Computed values

When CoAl$_{6}$ in No. 63 is calculated with DFT-PBEsol, the formation enthalpy is -0.2 eV/atom.

When MnPt3 in I4/mmm is calculated with DFT-r2SCAN, the elastic shear modulus is 75 GPa and the Young modulus is 202 GPa.

When the (010) surface of K2LiGaAs2 in Cmce is calculated with DFT-r2SCAN, the ionization energy is 1.9 eV.

We ran r2SCAN+U on NaCa3MgFeSi4O14 in P1, No. 1 and found that its elastic shear modulus is 35 GPa and its Young modulus is 92 GPa.

We ran DFT-r2SCAN on Mg$_{6}$CdZnO$_{8}$ in No. 123 and found that its compression modulus is 165 GPa.

We ran r2SCAN, for the best-conducting or the mean polarisation on Y9Mg4Co in P63/mmc (remark: above a zero of ε1 at 0.14 eV that is too damped to count) and found that its lowest plasmon excitation energy (polarization-averaged or polarized along the best-conducting direction) is 11.80 eV.

When SrPdCu in No. 62 is calculated with DFT-r2SCAN, the calculated E$_{gap}$ is 0.0 eV.

We ran r2SCAN+rVV10 on Mg$_{4}$Ni in No. 87 and found that its formation enthalpy is 0.0 eV/atom.

We ran DFT-r2SCAN on the (11-21) face of ScHf$_{5}$ in No. 189 and found that its specific surface energy is 1.9 J m-2.

As measured, FeSi (Pm-3m) has a bulk modulus of 225 GPa (powder, experimental equation of state to 67 GPa). We ran DFT-r2SCAN on FeSi in No. 221 and found that its compression modulus is 271 GPa.

We ran r2SCAN+U+rVV10 on CaVSi$_{2}$O$_{6}$ in No. 15 and found that its formation enthalpy is -3.1 eV/atom.

We ran DFT-PBEsol on Ga$_{2}$Ge$_{2}$S$_{5}$ in No. 33 (temperature: 300) and found that its phonon thermal conductivity κ$_{ph}$ in the best heat-conducting direction at 300 K (Boltzmann transport, PBEsol functional) is 2.24 W/m·K, its average lattice thermal conductivity of the isotopically pure crystal at 300 K (BTE, PBEsol) is 1.89 W/m·K, its relative contribution of four-phonon processes to the scattering of heat-carrying modes at 300 K, from the Boltzmann transport equation with the PBEsol functional is 7.3 %, its PBEsol BTE phonon MFP at 50% thermal conductivity accumulation at 300 K is 49.3 nm, its lattice thermal conductivity along the a axis at 300 K from the Boltzmann transport equation with the PBEsol functional is 2.24 W/m·K and its PBEsol phonon thermal conductivity in the b direction at 300 K from Boltzmann transport theory is 1.96 W/m·K.

When PbY$_{3}$N$_{2}$ in No. 194 is calculated with DFT-r2SCAN, the compression modulus is 112 GPa.

When Na$_{4}$Ni(PO$_{4}$)$_{2}$ in No. 14 is calculated with r2SCAN+U, the ρ is 2.90 g cm⁻³ and the formation energy ΔE$_{cp}$ relative to the most competing phases is 24 meV/atom.

When SrAu$_{2}$O$_{4}$ in No. 88 is calculated with DFT-r2SCAN, the BTE-calculated LTC along the a axis at 300 K using r2SCAN is 13.64 W/m·K, the κ$_{lat}$,b (300 K, BTE, r2SCAN) is 13.64 W/m·K, the r2SCAN BTE lattice thermal conductivity along c at 300 K is 16.78 W/m·K, the κ-weighted median phonon MFP (r2SCAN, BTE, 300 K) is 82.1 nm, the average lattice thermal conductivity κ$_{L}$ at 300 K without isotope scattering (Boltzmann transport equation, r2SCAN) is 14.71 W/m·K and the fractional four-phonon contribution to the inverse lifetime of heat-carrying phonons at 300 K from Boltzmann transport theory at the r2SCAN level is 4.9 %.

We ran DFT-r2SCAN on Ra$_{5}$Ta$_{4}$O$_{15}$ in No. 164 and found that its ρ is 9.61 g cm⁻³, its formation energy ΔE$_{cp}$ relative to the most competing phases is -37 meV/atom and its cohesion energy is 6.63 eV/atom.